Calculated properties

perovskite potassium copper trifluoride [No. 140] was studied in HSEsol, where its average volume per atom equals 13.2 Å^3/atom. In the lab, it shows a volume of 13.49 Å³/atom (diffraction).

BaTiSi$_3$O$_9$ [No. 188] was studied in BLYP, where its average volume per atom equals 14.1 Å^3/atom. In experiments on BaTiSi3O9 (P-6c2), the volume is 13.31 Å³/atom (diffraction).

Within PBE, CrCl$_2$ (chromous chloride) [No. 58] is found to have an average volume per atom of 25.6 Å^3/atom. As measured, it has a volume of 23.00 Å³/atom (diffraction).

Na$_2$Ti$_6$O$_{13}$ (disodium hexatitanate) [No. 12] was studied in r2SCAN, where its average volume per atom equals 12.2 Å^3/atom. Experimentally, Na2Ti6O13 (C2/m) has a volume of 12.20 Å³/atom (diffraction).

NaMnF$_3$ (sodium trifluoromanganate) [No. 62] was studied in LAK, where its average volume per atom equals 12.5 Å^3/atom. In experiments on it, the volume is 12.76 Å³/atom (diffraction).

Eu$_3$S$_4$ (trieuropium tetrasulfide) [No. 220] was studied in PBEsol, where its average volume per atom equals 21.2 Å^3/atom. In experiments on Eu3S4 (I-43d), the volume is 22.14 Å³/atom (diffraction).

LaNi$_{12}$B$_6$ [No. 36] was studied in LDA, where its average volume per atom equals 9.8 Å^3/atom. Experiment gives it a volume of 10.37 Å³/atom (diffraction).

Within PBE, ZrGeTe$_4$ [No. 36] is found to have an average volume per atom of 32.2 Å^3/atom. Experiment gives it a volume of 29.04 Å³/atom (150 K, diffraction).

hexagonal nickel monosulfide was studied in LAK, where its average volume per atom equals 15.1 Å^3/atom. Experimentally, it has a volume of 13.71 Å³/atom (300 K, diffraction).

hexagonal Pd$_2$Ge was studied in B3LYP, where its average volume per atom equals 15.8 Å^3/atom.

Within HSE06, orthorhombic lithium selenogallate is found to have an average volume per atom of 23.5 Å^3/atom. As measured, it has a volume of 22.98 Å³/atom (diffraction).

Within r2SCAN, Ca2Ge [Pnma] is found to have an average volume per atom of 27.8 Å^3/atom. Measurements on Ca2Ge (P63mc) find a volume of 31.39 Å³/atom (diffraction).

KAg$_2$PS$_4$ [No. 121] was studied in r2SCAN+D4, where its average volume per atom equals 22.2 Å^3/atom. In the lab, it shows a volume of 22.56 Å³/atom (diffraction).

Nb$_5$Ga$_3$ [No. 140] was studied in r2SCAN, where its average volume per atom equals 16.8 Å^3/atom. Measurements on Nb5Ga3 (I4/mcm) find a volume of 16.78 Å³/atom (diffraction).

1T-zirconium(IV) sulfide was studied in revPBE+D3, where its average volume per atom equals 21.0 Å^3/atom.

PtTe [R-3m] was studied in r2SCAN, where its average volume per atom equals 23.6 Å^3/atom. Experiment gives PtTe (R-3m) a volume of 22.65 Å³/atom (diffraction).